* Cs2H4AsP (Imm2): DFT-HSE06 (remark: doubtful: it includes the strain energy of another functional's geometry) ΔH_mix relative to CsH2As (Amm2) and CsH2P (Amm2) 0.876 meV per atom
* magnesium platinum phosphide MgPtP (P-6m2, no. 187), same cell size and shape as MgNiP: SCAN calculated electronic band gap 0.00 eV
* InAl2B2As5 (Imm2): PBE0 V/N 19.6 Å³ per atom
* orthorhombic VInO4, (100) plane strained biaxially by +1.5%: DFT-r2SCAN (remark: without LO-TO splitting) highest Γ-point phonon frequency 940 cm-1; vs expt.: unstrained VInO4 (Cmcm): highest zone-centre phonon 918 cm⁻¹ (Raman)
* Al4Se3O2 (C2/m, no. 12): PET-MAD-S 1.6 (machine-learned potential) V/N 16.3 Å³ per atom
* ScLiSeTe (R3m, no. 160): DFT-PBEsol hole effective mass (harmonic mean over directions) 0.304 m_0, isotropic shear modulus μ (Hill approximation) 28.22 GPa, Young's modulus (Voigt–Reuss–Hill average) 69.81 GPa, elastic modulus C11 95.68 GPa, elastic modulus C12 24.68 GPa
* SrNbO3 (R-3c): mBEEF DOS within ~0.2 eV of E_F 0.267 states/eV per atom
* InAlP2 (I-42d), +3% biaxial strain in the (001) plane, other dimensions held: HISS+SOC lowest Γ-point phonon frequency excluding acoustic modes (imaginary reported as negative) 96.51 cm-1
* tin germanide Sn7Ge (Cm, no. 8), at 2 GPa: DFT-r2SCAN unit-cell parameter a 16.72 Å, b lattice parameter 4.490 Å, lattice constant c 7.779 Å, crystal density 5.799 g cm⁻³, average distance from each atom to its closest neighbor 2.718 Å, minimum first-shell distance around Ge 2.657 Å
* TiBaP2S8 (P-3, no. 147): optB88-vdW calculated electronic band gap 0.80 eV
* nickel tantalum fluoride NiTaF6 (Fm-3m, no. 225): DFT-r2SCAN (remark: doubtful: the run may have ended in a false, metastable or unconverged electronic or spin state; without LO-TO splitting) highest Γ-point phonon frequency 772 cm-1
* magnesium cadmium zinc oxide MgCdZnO3 (P3m1, no. 156): LDA (VWN) CBM effective mass 0.16 m_0
* delafossite PdCoO2 (R-3m), +0.75% uniaxial strain along [1-100]: DFT-HSE06 calculated electronic band gap 0.00 eV; vs expt.: unstrained PdCoO2 (delafossite, R-3m): band gap 0 eV (metallic, no gap)
* Mo3S2SeTe3 (Cm, no. 8), at 6 GPa: rVV10 (remark: without LO-TO splitting) highest Γ-point phonon frequency 395 cm-1
* indium gallium zinc oxide InGaZnO4 (R3m, no. 160), (11-20) plane strained biaxially by -2%: DFT-HSE06 calculated lowest direct band-gap energy E_dir 3.028 eV; vs expt.: unstrained InGaZnO4 (R-3m): band gap 3.27 eV (powder, optical gap)
* sodium lithium cadmium iodide NaLiCd2I6 (Cm, no. 8): DFT-r2SCAN heat of formation -1.13 eV atom⁻¹
* magnesium cadmium oxide Mg3Cd2O5 (R-3m, no. 166): DFT-r2SCAN (remark: without LO-TO splitting) highest Γ-point phonon frequency 622 cm-1
* indium gallium sulfide InGaS2 (P21/m, no. 11), +2.4% (010) biaxial strain, out-of-plane dimension fixed: MACE-MPA-0 (machine-learned potential) E(ε) − E(0) 2.659 meV per atom, half-trace of the in-plane stress tensor (compression negative) 0.566 GPa
* cubic BN, uniaxially strained by +1.2% along [001]: DFT-r2SCAN crystal density 3.467 g cm⁻³, average distance from each atom to its closest neighbor 1.569 Å, minimum first-shell distance around B 1.569 Å, maximum first-shell bond length around boron 1.569 Å, average strain perpendicular to the loading direction -0.203 %; vs expt.: unstrained BN (cubic (β), F-43m): density 3480 kg/m³
* MgCs2SiTe4 (I-42m, no. 121): rMS-RPBEl V/N 42.6 Å³ per atom
* HfAg2Br2Cl4 (C2/m, no. 12): HSE06+D3 calculated electronic band gap 3.69 eV
* TiZrCu2 intermetallic (P4mm, no. 99), same cell size and shape as HfZrCu2: DFT-HSE06 calculated electronic band gap 0.00 eV
* ZnHOF (Pmn21, no. 31): DFT-PBEsol E − E(R3m) 3.30 meV per atom
* LaAlPAs (R3m), on the lattice of TlAlPAs: DFT-HSE06 calculated lowest direct band-gap energy E_dir 1.932 eV